Simulation summary

| Compound | Space group | System | measured | Functional | Remark | Calculated smallest direct gap [eV] |
|---|---|---|---|---|---|---|
| scheelite-type CaMoO4 | I41/a | - | band gap 3.79 eV (tetragonal scheelite, powder, UV-vis diffuse reflectance) | PBE0 | - | 5.84 |
| Li2In2GeSe6 | Cc, no. 9 | - | band gap 2.3 eV | r²SCANh | - | 2.25 |
| alpha-gallium fluoride | - | geometry: r2SCAN | band gap 9.6 eV (rhombohedral) | r²SCAN0 | - | 9.17 |
| CaI2 | P-3m1 | - | - | revTPSS | it relaxed far from the starting structure | 4.62 |
| zinc-blende gallium nitride | - | - | band gap 3.23 eV (cubic, 300 K) | LAK | - | 2.34 |
| Na2Ga2GeS6 | Fdd2 | on the r2SCAN structure | band gap 3.1 eV (orthorhombic) | B3LYP | - | 4.11 |
| alpha-lithium nitride | - | geometry: r2SCAN | - | QSGW with the vertex | - | 3.13 |
| NbBr5 | P-1 | on the r2SCAN+rVV10 structure | - | HISS | - | 2.88 |
| Rb4Ge(P2Se6)2 | Pca21 | on the r2SCAN+rVV10 structure | - | TASK | - | 2.14 |
| copper cadmium titanium oxide Cu3CdTi4O12 | Im-3, no. 204 | - | - | HSEsol | - | 3.28 |
| indium(III) chloride | C2/m, no. 12 | - | - | B3LYP | it relaxed far from the starting structure | 5.28 |
| potassium lead chloride | P2_1/c, no. 14 | cell and ions relaxed in r2SCAN+rVV10 | band gap 4.79 eV (monoclinic) | HLE17 | it relaxed far from the starting structure | 4.63 |
| antifluorite potassium selenide | - | cell and ions relaxed in r2SCAN+rVV10 | - | G0W0@r²SCAN, plus r²SCAN's shift by spin-orbit coupling | - | 4.09 |
| chromium carbide Cr23C6 | Fm-3m, no. 225 | - | - | r²SCAN0 | - | 0.57 |
| cesium mercury tin selenide Cs2HgSn3Se8 | P2_12_12_1, no. 19 | - | band gap 1.96 eV (orthorhombic) | LDA | - | 0.76 |
| titanium(III) oxychloride | Pmmn, no. 59 | - | band gap 1.8 eV (bulk) | MS2 | - | 0.86 |